Calculated properties

Crystal	Space group	Case	Functional	Remark	Result	measured
IrTaO4	I41md	neutral O vacancy	r2SCAN	-	change in total cell magnetization due to one vacancy 0.00 μB	-
Hf1 Mo1 Si1	Pnma	(210)-oriented surface	r2SCAN	on (210), next to Hf and Mo	dissociative chemisorption energy of NH3 with fragments on neighbouring sites at the r²SCAN level -2.45 eV	-
Ba2 In1 Se5 Y1	Cmc2_1	-	r2SCAN+rVV10	-	calculated band gap 1.6 eV	band gap 2.31 eV (powder, diffuse reflectance)
Cr1 Gd1 O6 Te1	P-31c	-	HSE06	-	calculated band gap 4.5 eV	-
HfZr2N2	P-3m1	-	r2SCAN	-	E_form -1.5 eV atom⁻¹	-
Sc2FeC2	C2/m	-	r2SCAN	-	D_calc 4.22 g/cc; energy relative to competing phases 32 meV/atom; cohesion energy 6.04 eV atom⁻¹; D(E_F) 0.35 per eV per atom	-
Cs2SiS3	C2/m	-	HSE06	-	calculated smallest direct band-gap energy E_g,dir 4.11 eV	-
Fe2 Ir3	R-3m	-	r2SCAN	-	rigidity modulus 142 GPa; modulus of elasticity 362 GPa	-
Cs1 F7 Sb2	C2/c	-	r2SCAN	-	D_calc 4.62 g/cc; energy relative to competing phases -9 meV/atom; cohesion energy 3.85 eV atom⁻¹	-
In2 S1 Se1	P3m1	neutral point defect V_Se	r2SCAN+rVV10	-	change in total cell magnetization due to one vacancy 0.00 μB	-
Al9 Nb3 Ti4	P4/mmm	(101)-oriented surface	r2SCAN	-	surface energy σ 1.7 J m⁻²	-
Mo5 W2	R-3m	-	r2SCAN	-	D_calc 12.79 g/cc; energy relative to competing phases 3 meV/atom; cohesion energy 6.30 eV atom⁻¹; D(E_F) 0.50 per eV per atom	-
ZrNiAu	I4mm	-	r2SCAN	-	D_calc 11.61 g/cc; energy relative to competing phases 39 meV/atom; cohesion energy 5.09 eV atom⁻¹; D(E_F) 0.39 per eV per atom	-
L12 YIn3	-	(221)-oriented surface	r2SCAN	-	surface energy σ 0.8 J m⁻²	-
O2 Rb1 Y1	R-3m	-	an optimally tuned hybrid (PBE-based, with a spin-orbit correction)	-	excess of the minimum direct energy gap over E_g as predicted by the optimally tuned hybrid 0.19 eV	-
Cu8HgMn7O16	P-1	-	r2SCAN+U	-	D_calc 5.85 g/cc; energy relative to competing phases 65 meV/atom; D(E_F) 0.19 per eV per atom	-
GaO	Imm2	-	HSE06	-	calculated band gap 2.7 eV	-
Ho3 Rh9 Si2 Sn3	P-62m	-	r2SCAN	-	atomic volume 17 Å3/atom	-
Y7Ru2Te2	Imm2	-	r2SCAN	-	total magnetic moment per atom 0.2 μB/atom	-
BaYMg17	R3m	-	LDA	-	mean E_vac for a set of vacancies 0.95 eV	-
Ag3B5O9	P212121	-	r2SCAN	-	E_form -2.0 eV atom⁻¹	-
As1 Bi1 Cd1	P3m1	-	r2SCAN+rVV10	-	atomic volume 26 Å3/atom	-
Ca3Ga3Al	C2/m	-	r2SCAN	-	D_calc 3.49 g/cc; energy relative to competing phases 4 meV/atom; cohesion energy 3.14 eV atom⁻¹; D(E_F) 0.50 per eV per atom	-
RbHf2Se6	Immm	-	r2SCAN	-	D_calc 6.57 g/cc; energy relative to competing phases 35 meV/atom; cohesion energy 4.48 eV atom⁻¹; D(E_F) 0.07 per eV per atom	-
Mg4TiN4	Cmcm	-	evGW0	-	calculated band gap 3.6 eV	-
Ag1 Ge2 Sb3	Cc	-	r2SCAN+rVV10	-	atomic volume 29 Å3/atom	-
BaSrSiS4	P21/m	-	an estimate of Ce³⁺'s light (PBEsol ΔSCF and a learned potential's force constants)	-	estimated Stokes shift of the Ce³⁺ emission 0.57 eV; predicted full width at half maximum of each of the two Ce³⁺ emission sub-bands at 300 K 292 meV	-
Ba2 Bi1 F2	I4/mmm	(100)-oriented surface	r2SCAN	-	surface energy σ 0.5 J m⁻²	-
Ba4HfO6	R-3c	interstitial S	r2SCAN	-	binding energy for single-S insertion -1.07 eV; ΔV on adding one S atom 26.9 Å^3; S-induced change in net cell magnetic moment (one atom added) 0.00 μB	-
LuZr2N3	Immm	neutral N vacancy	r2SCAN	-	change in total cell magnetization due to one vacancy 0.00 μB	-
MgZnSe2	P-4m2	Cu on Zn's site	r2SCAN+rVV10, against HSE06's band edges	-	donor energy level below the bottom of the conduction band 2.69 eV; acceptor level position above E_v 1.17 eV; min(E_T − E_V, E_C − E_T) for the deepest defect level 1.17 eV	-
BaAlGeH	P3m1	-	r2SCAN	-	total magnetic moment per atom 0.0 μB/atom	-